Simulation summary

B2O3-II; DFT-HSE06; volume per atom 7 Å³/atom [observed: B2O3 (P3121): volume 9.05 Å³/atom (diffraction)]
Zr4Co2Cd2In3 (space group No. 10); DFT-r2SCAN; volume per atom 20 Å³/atom